At the r2SCAN level, DyCu4Al (space group P-6m2) (remark: 4f moments left out) shows a net magnetic moment μ of 0.00 μB/atom.
According to r2SCAN, without spin-orbit coupling, over all directions, CaZn2N2 (space group P-3m1) has an electron band mass of 0.17 mₑ.
According to HSE06, TlAlF4 (space group P4/mbm, No. 127) has a calculated energy band gap of 5.39 eV.
According to r2SCAN+U, MgFe2Sb2O9 (space group Pnma) has a ΔE_f of -1.60 eV atom⁻¹.
According to r2SCAN, a (10-14)-oriented Y2SiTe surface (space group R-3m, No. 166) has an E_surf of 0.68 J/m2.
According to QSGW with the vertex, NaBaSn (space group Imm2, No. 44) has a QP energy gap at the vertex-corrected QSGW level of 0.15 eV and a vertex-corrected QSGW direct band gap of 0.35 eV.
At the r2SCAN level, RuW23N48 (space group C222, No. 21) shows a cell volume per atom of 20.7 Å3/atom.
At the r2SCAN+rVV10 level, GdB (space group R-3m, No. 166) shows a density ρ of 8.07 g/cm³, a formation energy with respect to competing phases of 38 meV per atom, a cohesive energy of the solid of 5.70 eV atom⁻¹ and a Fermi-level density of states of 0.32 per eV per atom.
At the DD-RSH-CAM with spin-orbit coupling level, SrCaP2 (space group P-62m, No. 189) shows an offset of the lowest direct gap above the band gap calculated with DD-RSH-CAM of 0.67 eV.
According to r2SCAN, SrTbF5 (space group P2_1/c, No. 14) has a cell volume per atom of 13.6 Å3/atom.
At the LDA level, the (311) surface of zinc-blende GaSb (space group F-43m) shows an E_surf of 0.70 J/m2.
According to r2SCAN, a (100)-oriented Tb2Ir2Be surface (space group C2/c, No. 15) has an electron work function of 3.36 eV.
At the r2SCAN level, double perovskite Sr2CdTeO6 shows a density ρ of 6.16 g/cm³, a formation energy with respect to competing phases of -31 meV per atom and a cohesive energy of the solid of 4.57 eV atom⁻¹.
According to r2SCAN, KLiMgTe2 (space group I-4m2, No. 119) has a net magnetic moment μ of 0.00 μB/atom.
According to r2SCAN+rVV10, Ba2MgTe3 (space group Pnma) has a net magnetic moment μ of 0.00 μB/atom.
At the r2SCAN level, a (001)-oriented Hf2GaSb3 surface (space group P-4m2, No. 115) shows an adsorption energy E_ads of F at the r2SCAN level of -0.742 eV.
According to the study of doping limits (r2SCAN, against HSE06's band edges), MgAu2F8 (space group P2_1/c, No. 14) has a lowest Fermi level attainable by p-type doping, referenced to the VBM of -0.29 eV.
According to r2SCAN, Ru3Ir7 (space group C2/m, No. 12) has a ΔE_f of -0.04 eV atom⁻¹.
According to r2SCAN, monoclinic GaAlO3 (space group C2/m) has a r2SCAN high-frequency relative permittivity of 3.34.
At the r2SCAN level, S8O (space group Pca21) shows a cell volume per atom of 25.6 Å3/atom. Experiment gives it a volume of 23.66 Å³/atom (diffraction).
According to r2SCAN+rVV10, a V(Se)^0 center in AgCd2GaSe4 (space group Cm, No. 8) has a change in total cell magnetization due to one vacancy of 0.00 μB.
At the PBEsol level, a (21-30)-oriented Hf6NiSb2 surface (space group P-62m, No. 189) (spin polarisation off) shows an E_surf of 1.89 J/m2.
At the r2SCAN level, GdPd2Al3 (space group P6/mmm, No. 191) shows a transport spin polarization (negative if minority spins dominate) of 0.00 %, a lowest plasma frequency ω_p along any direction of 4.76 eV, a maximum plasma frequency over all directions of 5.05 eV, a ρλ of 14.5 10⁻¹⁶ Ω m², a resistivity–mean free path product along the most favorable axis of 14.1 10⁻¹⁶ Ω m² and a ρλ along the worst axis of 15.3 10⁻¹⁶ Ω m².
According to HSE06+D3, CaPbCl4 (space group C2/m, No. 12) has a cell volume per atom of 28.5 Å3/atom.
According to r2SCAN, the (31-1) surface of MgAg2Cd2 (space group C2/m) (remark: perhaps lowered by a distortion) has an E_surf of 0.75 J/m2.
At the r2SCAN+U level, NaCrF4 (space group P21/c) shows a shear modulus G of 19 GPa and a Young modulus of 51 GPa.
According to r2SCAN, Tb2FeCo2 (space group Immm) (remark: 4f levels left out) has a calculated energy band gap of 0.00 eV.
At the r2SCAN level, NaSrSnNbO6 (space group F-43m, No. 216) shows a density ρ of 5.40 g/cm³, a formation energy with respect to competing phases of 27 meV per atom and a cohesive energy of the solid of 5.55 eV atom⁻¹.
According to r2SCAN, MnIr5 (space group P2/m) has a root-mean-square band velocity at E_F of 4.69 10⁵ m/s, a ħω_p,a of 5.90 eV, an unscreened plasma frequency along b of 6.50 eV and a plasma frequency along the c axis of 3.67 eV.
According to r2SCAN, a (110)-oriented Ca16Ge16PN31 surface (space group C2, No. 5) (remark: may be polar) has an E_surf of 1.67 J/m2.
At the r2SCAN+rVV10 level, MgCdSe2 (space group P-4m2) shows a ΔE_f of -1.09 eV atom⁻¹.
According to r2SCAN, ScTi3N4 (space group C2/m, No. 12) has a density ρ of 5.14 g/cm³, a formation energy with respect to competing phases of 9 meV per atom, a cohesive energy of the solid of 6.65 eV atom⁻¹ and a Fermi-level density of states of 0.39 per eV per atom.